Simulation summary

formula & space group & case & experiment & functional & remark & result \\
\hline
ordered Si$_{0.5}$Ge$_{0.5}$ & Ama2 & [001], [010] shear strain component = +1.5% & - & LDA & - & lowest zone-centre optic mode frequency (negative when imaginary) 71.74 1/cm \\
ordered InGa$_{0.5}$Al$_{0.5}$S$_3$ & P$\bar{6}$m2 & - & - & PBEsol & - & CBM effective mass 0.09 m₀ \\
ScInAlN3 & P-3m1 & P-3m1 order with 33% unlike pairs & - & r²SCAN & - & cell parameter a 3.126 Å; c-axis lattice parameter 15.27 Å; calculated density 5.883 g/cc; mean nearest-neighbour distance 2.177 Å \\
YAg & Cmcm & - & - & PET-MAD-S 1.6 (machine-learned potential) & - & lowest zone-centre optic mode frequency (negative when imaginary) 87.76 1/cm \\
NbOBrI & - & sheet, +1.5% biaxial strain in its plane & - & rVV10 & - & ionization potential (IP) 5.5 eV \\
Ni$_6$AlGe (nickel aluminum germanide) & P4/mmm & [001], [110] shear strain component = +2.4% & - & PBE & - & mean density of states in a window of roughly ±0.2 eV centred on E$_F$ 0.828 states/eV per atom; spin polarization ratio near the Fermi energy -39.21 %; maximum site-projected spin moment 0.189 Bohr magnetons; elastic strain energy 2.335 meV per atom; shear stress component 2.758 GPa \\
orthorhombic tridymite (silicon dioxide) & C222$_1$ & [001], [010] shear strain component = +1.12% & - & PBE & - & mean nearest-neighbour distance 1.631 Å; shortest center-to-vertex distance in the O coordination polyhedron 1.625 Å; maximum first-shell O–neighbour separation r$_{max}$ 1.638 Å \\
HfSnSSe$_3$ & P3m1 & (0001) plane strained biaxially by -1% & - & r²SCAN+D3(BJ) & - & mean atomic volume 24 Å³ per atom \\
GaAlO$_3$ (gallium aluminum oxide) & R3c & +3% strain along [0001], no Poisson relaxation & - & PBEsol & - & mean nearest-neighbour distance 1.901 Å; shortest center-to-vertex distance in the Ga coordination polyhedron 1.930 Å; maximum first-shell Ga–neighbour separation r$_{max}$ 2.111 Å \\
B$_2$NP & P$\bar{6}$m2 & - & - & rev-vdW-DF2 & - & computed minimum direct band gap 0.552 eV \\
Ni$_{21}$Al$_2$B$_6$ (nickel aluminum boride) & Fm$\bar{3}$m & - & - & PBE & - & E$_{form}$ -0.3 eV atom⁻¹ \\
Pd$_{12}$Sn$_3$Sb (palladium tin antimonide) & Pmm2 & at the lattice parameters of Cu$_{12}$Sn$_3$Sb & - & PBEsol & - & mean density of states in a window of roughly ±0.4 eV centred on E$_F$ 0.362 states/eV per atom \\
ordered Mg$_{0.75}$Zn$_{0.25}$S & P$\bar{6}$m2 & - & - & HSE06@PBE & - & computed bandgap energy 2.7 eV \\
Mo4Cr2B & Fd-3m & - & - & PBE & - & E$_{form}$ 0.0 eV atom⁻¹ \\
Si$_2$N$_2$O (disilicon dinitride oxide) & Cmc2$_1$ & - & - & PET-OMat-S (machine-learned potential) & without LO-TO splitting & highest-frequency Γ mode without LO–TO splitting 1047 1/cm \\
CdCl$_2$ (cadmium(II) chloride) & R$\bar{3}$m & (0001) plane strained biaxially by +1% & unstrained CdCl2 (R-3m): volume = 24.94 Å³/atom (diffraction) & LDA & - & mean atomic volume 24 Å³ per atom \\
CoSi (cobalt monosilicide) & P6$_3$/mmc & initial structure: NiAs type & - & MACE-MPA-0 (machine-learned potential) & - & total-energy difference E − E_P213 258.4 meV per atom \\
orthorhombic nickel germanide & Pnma & [001], [100] shear strain component = +3% & - & PBEsol & - & mean density of states in a window of roughly ±0.2 eV centred on E$_F$ 0.301 states/eV per atom; elastic strain energy 4.400 meV per atom; shear stress component 3.531 GPa \\
Ga$_3$As$_2$Sb & P3m1 & - & - & SevenNet-l3i5 (machine-learned potential) & - & G$_{Hill}$ 25.48 GPa; modulus of elasticity (Hill average) 65.78 GPa; elastic constant C$_{11}$ 90.71 GPa; elastic constant C$_{12}$ 36.87 GPa; elastic constant C$_{13}$ 31.37 GPa; elastic constant C$_{33}$ 91.17 GPa \\
TiWRh$_2$ intermetallic & P4/mmm & (001) plane strained biaxially by -0.8% & - & PBEsol & - & strain perpendicular to the (001) plane 0.735 % \\
TlCl (thallium(I) chloride) & Fm$\bar{3}$m & - & TlCl (CsCl structure, Pm-3m): smallest direct gap = 3.41 eV (4.2 K, X6+ to X6-) & GW (G0W0@PBE) & - & computed minimum direct band gap 3.961 eV \\
Be$_3$CdO$_4$ (beryllium cadmium oxide) & Pm & (001) plane strained biaxially by +3% & - & r²SCAN+rVV10 & - & computed minimum direct band gap 2.384 eV \\
GeSi$_2$N$_4$ & Pm & (100) in-plane biaxial strain of +1.5%, no out-of-plane cell relaxation & - & GFN1-xTB (tight binding) & - & hole effective mass (harmonic mean over directions) 1.952 m₀; elastic strain energy 6.403 meV per atom; mean in-plane stress σ$_∥$ (positive = tensile) 5.645 GPa \\
Ge$_2$BiSc$_3$Te$_8$ & Pm & - & - & PET-OMAD-S (machine-learned potential) & - & K$_0$ 14 GPa \\